Simulation summary

Q: What does PW91 give for TaNbC2 (P4/mmm)?
A: The volume is 11.2 Å³ per atom.

Task: estimate the EAM (force field) result for rhombohedral Ag (metallic silver) (No. 166).
Answer: volume 17.1 Å³ per atom
Measurements on Ag (Fm-3m) find a volume of 17.05 Å³/atom (293 K, diffraction).

Task: estimate the r2SCAN meta-GGA result for AlIn3P4 (P-43m).
Answer: volume 24.3 Å³ per atom

Task: estimate the RPBE result for trigonal NiAg2In (No. 156) (at a pressure of 2 GPa).
Answer: volume 17.8 Å³ per atom

Task: estimate the DFT (PBE) result for CoNi2Cu3 (Pmmm) (-2% uniaxial strain along [010]).
Answer: volume 11.4 Å³ per atom

Q: What does DFT (PBEsol) give for monoclinic PbCdTe2 (No. 12) (-0.5% biaxial strain parallel to (001))?
A: The volume is 29.9 Å³ per atom.

Q: What does r²SCAN+D3(BJ) give for beta-gallium monosulfide (relaxed from P63/mmc)?
A: The volume is 21.5 Å³ per atom.
Experiment gives it a volume of 21.57 Å³/atom (diffraction).

Task: estimate the PET-MAD-S 1.6 (machine-learned potential) result for trigonal ordered Sn0.375Si0.625 (No. 156).
Answer: volume 25.1 Å³ per atom

Q: What does DFT (PBEsol) give for monoclinic WNb3C2N2 (No. 6)?
A: The volume is 10.7 Å³ per atom.

Q: What does DFT (PBE) give for monoclinic YInGa4N6 (No. 8)?
A: The volume is 13.3 Å³ per atom.

Task: estimate the PET-MAD-S 1.6 (machine-learned potential) result for Cs6ZnSnS6 (Cm) (+1.2% biaxial strain in the (100) plane).
Answer: volume 37.2 Å³ per atom

Task: estimate the SevenNet-0 (machine-learned potential) result for wurtzite aluminium nitride (No. 186) (+2% biaxial strain parallel to (0001)).
Answer: volume 10.9 Å³ per atom
As measured, unstrained AlN (P63mc) has a volume of 10.43 Å³/atom (diffraction).

Q: What does DFT (PBE) give for orthorhombic ordered Hf0.25Zr0.5Ti0.25O2 (No. 35) (+2.4% biaxial strain parallel to (001))?
A: The volume is 12.8 Å³ per atom.

Task: estimate the PET-OMat-S (machine-learned potential) result for B2 CoTi (No. 221).
Answer: volume 13.3 Å³ per atom

Task: estimate the PBE+D3 result for S (P3121).
Answer: volume 25.9 Å³ per atom
As measured, S (Fddd) has a volume of 25.52 Å³/atom (diffraction).

Q: What does PET-OMat-S (machine-learned potential) give for Mn2IrCu (Pmmm) (-1.2% uniaxial strain along [100])?
A: The volume is 12.7 Å³ per atom.